Calculated properties

PBEsol run on GdNiSb2 [P4/nmm] finished: total magnetic moment per atom = 1.75 μB per atom
DD-PBE0 run on SiC2N4 [No. 224], +2.4% biaxial strain in the (111) plane finished: theoretical Eg (direct) = 7.308 eV, median optical excitation energy = 10.08 eV
HSE06+D3(BJ) run on C14H10N4O4 [No. 2], -0.8% uniaxial strain along [100] finished: atomic volume = 10.5 Å³/atom [experiment: unstrained C14H10N4O4 (P-1): volume 10.53 Å³/atom (298 K, diffraction)]
LAK run on Ge5Si2 [R3m], at 4.5 GPa finished: electron effective mass = 0.28 m₀
PBEsol run on ScLiK2Br6 [No. 87], +1.5% biaxial strain in the (001) plane, other dimensions held finished: average in-plane normal stress (+ tensile, − compressive) = 0.648 GPa
HSE06 run on TiLa2N2Se2 [No. 139] finished: theoretical Eg (direct) = 0.988 eV
BLYP run on Nb2Ru2C3 [No. 12], on the lattice of Cr2Nb2C3 finished: density of states within about 0.2 eV of the Fermi energy = 0.488 states/eV per atom
optB86b-vdW run on Zn5SrP4 [No. 164] (remark: doubtful: it includes the strain energy of another functional's geometry) finished: formation energy = -0.38 eV/atom
r2SCAN run on tetragonal Cu2BaS2, +0.75% uniaxial strain along [110] (remark: doubtful: the differences between the cells may be largely numerical noise or rounding; without LO-TO splitting) finished: highest phonon wavenumber at q = 0 (without LO–TO splitting) = 295 cm^-1
LDA (VWN) run on Mn6FeInO2 [Fm-3m] finished: total magnetic moment per atom = 2.16 μB per atom
PBEsol run on ScMnPt2 [P4/mmm], -3.6% biaxial strain in the (001) plane, other dimensions held finished: mean nearest-neighbour distance = 2.702 Å, shortest Mn–neighbor distance in the first coordination shell = 2.702 Å, maximum first-shell bond length around manganese = 2.768 Å
PBEsol run on Ni3CoHf2Si4 [No. 8], +1.5% shear strain between [001] and [010] finished: density of states within about 0.2 eV of the Fermi energy = 0.677 states/eV per atom, ΔE vs. the undeformed cell = 0.765 meV atom⁻¹, shear stress τ = 1.239 GPa